Computed values

According to DFT-PBE, a (001)-oriented alpha-cristobalite SiO$_{2}$ surface (10.7 Å thick layer) has a calculated lowest direct bandgap of 3.662 eV. In experiments on bulk SiO2 (P42/mnm), the optical gap is 8.75 eV (single crystal, 290 K, optical absorption threshold).